Compound, Space group, System, Theory, Remark, Result, lab value
KNb6S8, P-3, -, DFT-r2SCAN, -, total magnetic moment per atom 0.00 Bohr magnetons per atom, -
molybdenum iron copper nitride (Mo3Fe2CuN), "Fd-3m, #227", -, DFT-r2SCAN, -, G-modulus 125 GPa; E-modulus 321 GPa, -
ScSbTe3, "R3m, #160", -, vdW-DF-cx, -, heat of formation -0.67 eV atom⁻¹, -
aluminum rhodium selenide (AlRhSe3), "R3m, #160", -, r2SCAN+rVV10, -, bulk modulus B 47 GPa, -
magnesium aluminum hafnium nitride (MgAl4HfN6), "Cm, #8", -, DFT-r2SCAN, -, electronic part of the relative permittivity (ε_el) 4.69; wavenumber of the lowest optical phonon at the Γ point 182 cm^-1; ω_max(Γ) with LO–TO splitting 887 cm^-1; mean wavenumber of the polar vibrational modes 514 cm^-1, -
vanadium carbide (V2C), "Pbcn, #60", (121) surface, DFT-r2SCAN, -, work function φ 4.61 eV, -
1T-PdTe2, -, -, DFT-r2SCAN, -, transport spin polarization (negative if minority spins dominate) 0.00 %; minimum directional plasma frequency 5.24 eV; largest principal plasma frequency 5.75 eV; ρλ product 13.5 10⁻¹⁶ Ω m²; best-axis resistivity scaling figure of merit ρ_0 × λ 12.9 10⁻¹⁶ Ω m²; resistivity–mean free path product along the least favorable axis 14.9 10⁻¹⁶ Ω m², -
potassium iron platinum oxide (KFePtO4), "P2/m, #10", temperature: 300, r2SCAN+U, without scattering by spins, "maximum directional κ_L at 300 K from the r2SCAN+U phonon Boltzmann transport equation 17.46 W m-1 K-1; orientation-averaged κ_ph at 300 K with all elements monoisotopic (Boltzmann transport, r2SCAN with a Hubbard U correction) 9.90 W m-1 K-1; κ_L along a at 300 K (BTE, r2SCAN+U) 9.48 W m-1 K-1; lattice thermal conductivity along the b axis at 300 K (BTE, r2SCAN+U) 17.46 W m-1 K-1; c-axis lattice thermal conductivity at 300 K from the Boltzmann transport equation with r2SCAN+U 2.97 W m-1 K-1", -
SnGaAgSiP4, "I-4, #82", -, DFT-HSE06, -, computed smallest valence-to-conduction band separation at the same k-point 1.07 eV; computed fundamental gap including spin–orbit effects 1.01 eV, -
VAg4Au4 intermetallic, "I4/mmm, #139", "double counting: fixed, bands: r2scan, kelvin: 600", "r2SCAN+DMFT at 600 K with a fixed double counting, paramagnetic, with an assumed rate for phonons", -, electrical resistivity at 600 K from dynamical mean-field theory 73 μΩ cm; thermoelectric power calculated within DMFT at 600 K -15 μV K⁻¹, -
Ca2YFe3O9, P21/c, -, r2SCAN+U, -, heat of formation -2.45 eV atom⁻¹, -
V4SnGa2O10F2, "Cm, #8", -, r2SCAN+U, -, V/N 13.4 Å^3/atom, -
Nb4TiZr3O12N4, "P1, #1", -, DFT-HSE06, -, total (electronic + ionic) dielectric constant 27.5, -
Cu4Al4Si7P12Se4, P1, -, "r2SCAN with the gap of HSE06, with independent particles", -, largest principal refractive index at 1310 nm 3.07, -
ZrBiYPbO6, "P1, #1", -, DFT-HSE06, -, computed smallest valence-to-conduction band separation at the same k-point 3.17 eV, -
Al2KGeAs, "P3m1, #156", -, r2SCAN+rVV10, -, bulk modulus B 45 GPa, -
AgNa2PS4, "I-42m, #121", -, DFT-r2SCAN, -, total magnetic moment per atom 0.00 Bohr magnetons per atom, -
barium mercury tantalum oxide (Ba2HgTaO6), "Fm-3m, #225", -, r2SCAN+rVV10, -, transport spin polarization (negative if minority spins dominate) 0.00 %; rms Fermi velocity 4.72 10⁵ m/s; minimum directional plasma frequency 3.37 eV; ρλ product 20.6 10⁻¹⁶ Ω m²; best-axis resistivity scaling figure of merit ρ_0 × λ 20.6 10⁻¹⁶ Ω m²; resistivity–mean free path product along the least favorable axis 20.6 10⁻¹⁶ Ω m², -
iridium aluminum germanide (Ir3AlGe3), "P4_12_12, #92", -, DFT-HSE06, -, computed bandgap energy 0.64 eV, -
yttrium titanium tantalum oxide (YTiTaO6), "P2_1/c, #14", (131) surface, DFT-r2SCAN, -, valence band maximum below the vacuum level 6.86 eV, -
MnCoSi4, I41/acd, -, DFT-r2SCAN, -, bulk modulus B 189 GPa, -
barium iridium arsenide (BaIr2As2), "I4/mmm, #139", -, DFT-r2SCAN, -, electrical resistivity at 300 K 47.7 μΩ cm, -
LuHg2 intermetallic, "P6/mmm, #191", -, DFT-r2SCAN, -, G-modulus 31 GPa; E-modulus 83 GPa, -
lithium strontium oxide (LiSrO), "P4/nmm, #129", -, DFT-r2SCAN, -, density 3.37 g cm⁻³; ΔE vs. competing phases 21 meV/atom; cohesive energy per atom 4.04 eV atom⁻¹; density of states at the Fermi level 0.17 per eV per atom, -
LiMg6Ga2AlTe9, Cm, -, r2SCAN+rVV10, -, computed bandgap energy 0.61 eV, -
mercury cadmium sulfide (HgCdS4), "P2_1/c, #14", -, DFT-HSE06, -, computed bandgap energy 1.31 eV, -
In2Ag2TeSe3(110) surface, "C2, #5", -, r2SCAN+rVV10, -, surface energy γ 0.44 J/m^2, -
V2O5, I4/mmm, -, r2SCAN+rVV10, -, computed bandgap energy 0.37 eV, "V2O5 (orthorhombic Pmmn): optical gap = 2.11 eV (powder, 300 K, UV-vis diffuse reflectance)"
Zr5AlSi2N, C2/c, -, DFT-r2SCAN, -, G-modulus 94 GPa; E-modulus 233 GPa, -
ScSiS3, "P-31m, #162", -, DFT-HSE06, -, computed bandgap energy 1.93 eV, -
AuGe5Te4, "R-3m, #166", -, DFT-r2SCAN, -, total magnetic moment per atom 0.00 Bohr magnetons per atom, -
Ti5Mn6Ge7O30, "P-1, #2", -, r2SCAN+U, -, wavenumber of the lowest optical phonon at the Γ point 89 cm^-1, -